Computed values

Task: estimate the HSE06@PBE result for the (11-20) surface plane of w-BN (P6_3mc) (t_film = 5.1 Å).
Answer: calculated direct gap Eg,dir 5.430 eV
In the lab, BN (hexagonal layered, P63/mmc) shows a smallest direct gap of 6.36 eV (film, 300 K, photocurrent excitation spectroscopy).

Q: What does PBE+D3(BJ) give for a neutral Se vacancy (site 2 of 3) in WMoSSe3 (P3m1) (24-atom cell, from the pure elements)?
A: The E_form is 3.03 eV.

Q: What does PET-OMat-S (machine-learned potential) give for the (11-20) surface plane of InGaAlAs3 (P3m1) (t_film = 8.2 Å)?
A: The surface formation energy is 0.51 J/m².

Task: estimate the GGA-PBEsol result for the (11-20) surface plane of CdMnSeTe (R3m) (t_film = 4.4 Å) (remark: not the ground state).
Answer: average nearest-neighbor distance ⟨dNN⟩ 2.534 Å, film thickness t from the outermost nuclear positions 3.025 Å and shortest interatomic distance 2.441 Å

Q: What does AM05 give for the (010) surface plane of Ta2O5 (Pmmn) (t_film = 13.0 Å)?
A: The calculated direct gap Eg,dir is 1.956 eV.
As measured, bulk Ta2O5 (Amm2) has a band gap of 4.0 eV (powder, diffuse reflectance).

Q: What does r²SCAN give for Mg substituting for In in InAlPSb (P3m1) (25% Mg)?
A: The mean density of states in a window of roughly ±0.4 eV centred on EF is 0.134 states/eV per atom.

Task: estimate the DFT-LDA result for the (100) surface plane of CoCuAl2 (Pmn2_1) (t_film = 6.2 Å) (remark: doubtful: it includes the strain energy of another functional's geometry).
Answer: surface formation energy 1.96 J/m²

Q: What does DFT-LDA give for HfPtSi2 (Pmc2_1)?
A: The calculated energy gap is 0.00 eV.

Q: What does GGA-PBEsol give for Al2CO (P-6m2)?
A: The calculated energy gap is 1.67 eV.

Q: What does HSE06@PBE give for the (100) surface plane of perovskite BaZrS3 (Pnma) (t_film = 10.6 Å)?
A: The electron affinity χ is 4.22 eV.

Q: What does GGA-PBE give for the (010) surface plane of WMo4 (Fmmm) (t_film = 6.7 Å)?
A: The work function φ is 4.47 eV.

Q: What does GGA-PBE give for Mg3Zn4CdS8 (Pm) (remark: doubtful: it includes the strain energy of another functional's geometry)?
A: The Mg3Zn5S8–Mg3Cd5S8 mixing energy (Pm endmembers as reference) is 5.372 meV per atom.

Task: estimate the GGA-PBE result for the (100) surface plane of In3PSb2 (I-4m2) (t_film = 4.5 Å).
Answer: ionisation energy 4.73 eV

Task: estimate the PET-OMat-S (machine-learned potential) result for a 2D slab of Sn3S2Se4.
Answer: enthalpy of formation -0.35 eV atom⁻¹

Q: What does optB88-vdW give for a neutral S interstitial in Mg8S4Se3Te (P3m1) (48-atom cell, from the pure elements) (remark: doubtful: it includes the strain energy of another functional's geometry)?
A: The E_form is 0.85 eV.

Task: estimate the GGA-PBEsol result for the (10-10) surface plane of wurtzite ZnTe (t_film = 14.8 Å).
Answer: electron affinity χ 3.58 eV
When ZnTe (F-43m) is measured, the electron affinity is 3.53 eV.